DFT results

DFT (PBE) predicts that magnesium hydride (P4₂/mnm, tetragonal) (at 16 GPa) has a lattice parameter a of 4.121 Å, a c-axis lattice parameter of 2.887 Å, a density of 1.783 g/cm³ and a mean nearest-neighbor separation of 1.782 Å. Experimentally, MgH2 (tetragonal, P42/mnm) at ambient pressure has a density of 1.45 g/cm³ (298 K). PBE+U predicts that Gd₂Y₂Fe₃C₆ (R3̄m, rhombohedral) has a lattice parameter a of 5.515 Å and a c-axis lattice parameter of 21.76 Å. r2SCAN meta-GGA predicts that MgZnSi₂As₄ (I4̄, tetragonal) has a lattice parameter a of 5.741 Å, a c-axis lattice parameter of 10.89 Å, a density of 4.121 g/cm³, a mean nearest-neighbor separation of 2.403 Å, a shortest bond length from Si to its first coordination sphere of 2.359 Å and a maximum first-shell bond length around silicon of 2.371 Å. PBE+D3(BJ) gives TiSSe (P3̄m1, trigonal) a lattice parameter a of 3.381 Å, a c-axis lattice parameter of 12.00 Å, a density of 4.443 g/cm³ and a mean nearest-neighbor separation of 2.467 Å. r2SCAN+D3(BJ) predicts that AlB₇N₈ (Fmm2, orthorhombic) has a lattice parameter a of 5.172 Å, a unit cell dimension b of 12.91 Å, a c-axis lattice parameter of 8.958 Å, a density of 2.384 g/cm³ and a mean nearest-neighbor separation of 1.471 Å. DFT (PBEsol) gives Hf₂CN (R3̄m, rhombohedral) (under uniaxial strain of +1.5% in the [0001] direction) a lattice parameter a of 3.212 Å, a c-axis lattice parameter of 31.95 Å, a density of 13.37 g/cm³, a mean nearest-neighbor separation of 2.259 Å, a shortest bond length from N to its first coordination sphere of 2.255 Å and a maximum first-shell bond length around nitrogen of 2.320 Å. DFT (PBEsol) gives ordered Ge₀.₂₅Si₀.₇₅O₂ (Immm, orthorhombic) ((001) biaxial strain, ε = +0.75%) a lattice parameter a of 5.506 Å, a unit cell dimension b of 6.040 Å, a c-axis lattice parameter of 6.029 Å, a density of 4.719 g/cm³, a mean nearest-neighbor separation of 1.788 Å and a shortest bond length from Si to its first coordination sphere of 1.775 Å. DFT (PBEsol) gives Zr₄CN₃ (R3̄m, rhombohedral) a lattice parameter a of 3.242 Å, a c-axis lattice parameter of 31.72 Å, a density of 7.226 g/cm³, a mean nearest-neighbor separation of 2.283 Å, a shortest bond length from C to its first coordination sphere of 2.290 Å and a maximum first-shell bond length around carbon of 2.290 Å. DFT (PBEsol) predicts that RbCuTiN₂ (P4̄m2, tetragonal) ((110) biaxial strain, ε = +0.8%) has a lattice parameter a of 3.578 Å, a c-axis lattice parameter of 6.483 Å, a density of 4.499 g/cm³, a mean nearest-neighbor separation of 2.197 Å, a shortest bond length from Ti to its first coordination sphere of 2.015 Å and a maximum first-shell bond length around titanium of 2.015 Å. DFT (PBE) predicts that α-sodium iridate ((001) biaxial strain, ε = -4.5%) has a lattice parameter a of 5.290 Å, a unit cell dimension b of 9.140 Å, a c-axis lattice parameter of 5.782 Å, a density of 7.147 g/cm³, a mean nearest-neighbor separation of 2.125 Å and a shortest bond length from Na to its first coordination sphere of 2.238 Å. In the lab, Na2IrO3 (monoclinic honeycomb, C2/m) shows a = 5.427, b = 9.395, c = 5.614 Å (single crystal, x-ray diffraction, on the paper's own axes). DFT (PBE) gives Ga3Al3P5As (Pmm2) a lattice parameter a of 3.924 Å, a unit cell dimension b of 11.77 Å, a c-axis lattice parameter of 5.532 Å, a density of 3.378 g/cm³, a mean nearest-neighbor separation of 2.390 Å and a shortest bond length from Al to its first coordination sphere of 2.375 Å. DFT (PBEsol) gives TiAl2NbCo8 (P3m1) a lattice parameter a of 4.627 Å, a c-axis lattice parameter of 7.580 Å, a density of 7.872 g/cm³ and a mean nearest-neighbor separation of 2.415 Å. PBE+D3(BJ) predicts that Hf₂ZrS₆ (R3̄, rhombohedral) ((0001) biaxial strain, ε = +0.75%) has a lattice parameter a of 6.299 Å, a c-axis lattice parameter of 17.18 Å, a density of 5.406 g/cm³, a mean nearest-neighbor separation of 2.543 Å, a shortest bond length from Hf to its first coordination sphere of 2.541 Å and a maximum first-shell bond length around hafnium of 2.541 Å. DFT (PBEsol) predicts that SnSi₆Ge₇ (C2, monoclinic) has a lattice parameter a of 12.55 Å, a unit cell dimension b of 5.617 Å, a c-axis lattice parameter of 8.879 Å, a density of 4.266 g/cm³, a mean nearest-neighbor separation of 2.413 Å and a lattice parameter β (conventional cell) of 98.16 deg. DFT (PBEsol) predicts that PbSiCSn (Cm, monoclinic) (at 1.5 GPa) (remark: doubtful: the cells may differ in a second way, such as a distortion that only some of them made, so their differences needn't come from the stated change) has a lattice parameter a of 26.61 Å, a c-axis lattice parameter of 5.703 Å, a density of 7.635 g/cm³ and a relative volume variation of -3.836 %. DFT (PBE) predicts that YLuO₃ (P3m1, trigonal) ((0001) biaxial strain, ε = -1.5%) has a lattice parameter a of 3.583 Å, a c-axis lattice parameter of 5.959 Å, a density of 7.816 g/cm³, a mean nearest-neighbor separation of 2.237 Å, a shortest bond length from Lu to its first coordination sphere of 2.148 Å and a maximum first-shell bond length around lutetium of 2.303 Å.